DFT results

* C₆H₁₄Cl₄CoAs₂ in P2₁/c: rVV10 magnetization M 0.11 μ_B/atom
* Nb-Rh-Co compound Nb₂RhCo₃ in R-3m: MACE-MPA-0 (machine-learned potential) average volume per atom 13.5 Å³/atom
* Mg-Ru-Cu-Zn compound MgRuCuZn in Pmmm, +3.6% biaxial strain in the (001) plane, other dimensions held: r²SCAN average nearest-neighbor distance ⟨d_NN⟩ 2.684 Å, smallest first-neighbour distance of zinc 2.684 Å, distance from Zn to its farthest first-shell neighbor 2.896 Å
* Pd-Al compound Pd₄Al in I4/m, on the lattice of Ni4Al: AM05 calculated band gap 0.00 eV
* zinc oxide ZnO in F-43m, +2.25% shear strain between [110] and [001]: PBEsol+D3 elastic strain energy 0.866 meV per atom, σ_shear 1.053 GPa
* C₆H₁₃ClN₂ in Cmc2₁, at 2 GPa: r2SCAN+D3(BJ) (remark: doubtful: two programs disagree under rVV10) unit-cell parameter b 9.972 Å [experiment: C6H13ClN2 (Cmc21): a = 7.263, b = 10.065, c = 10.079 Å (120 K, diffraction, on the paper's own axes)]
* HfV₄C₄P in I4/mmm: MACE-MPA-0 (machine-learned potential) polycrystalline shear modulus in the Voigt-Reuss-Hill approximation 109.4 GPa, E_Hill 280.2 GPa, C11 360.1 GPa, C12 167.4 GPa, C13 70.59 GPa, C33 591.5 GPa
* Ga₅NAs₃P in R3m: PBEsol average volume per atom 19.9 Å³/atom
* CS₁₄ in R-3m: rev-vdW-DF2 average volume per atom 25.0 Å³/atom [experiment: volume = 25.30 Å³/atom (diffraction)]
* yttrium scandium oxide Y₃ScO₆ in R-3, +2.25% biaxial strain in the (10-10) plane, other dimensions held: PBEsol (remark: doubtful) hole effective mass m_h* harmonically averaged over directions 1.559 m₀
* Pt-Ni-Ga compound Pt₄NiGa in Cmmm, no spin: PBEsol average volume per atom 14.0 Å³/atom
* Tl₂TeO₂F₄ in I4/m: PBEsol (remark: without LO-TO splitting) highest phonon wavenumber at q = 0 (without LO–TO splitting) 769 cm^-1
* NbNO₂F₆ in C2/m: HSE06+D3(BJ) calculated min. direct gap 5.996 eV
* Mn2Pt3 in I4/mmm: MACE-MPA-0 (machine-learned potential) (remark: not the ground state) C44 91.93 GPa, Poisson's ratio from the Hill-averaged bulk and shear moduli 0.333, aggregate compressional wave velocity V_P 4.231 km s⁻¹, polycrystalline transverse sound velocity 2.116 km s⁻¹, θ_D from the mean sound velocity 285.6 K
* ZrW2Se8 in P-3m1: LDA hole effective mass m_h* harmonically averaged over directions 0.551 m₀
* tin platinum sulfide SnPt₃S₈ in C2/m: r2SCAN+D3(BJ) average volume per atom 19.9 Å³/atom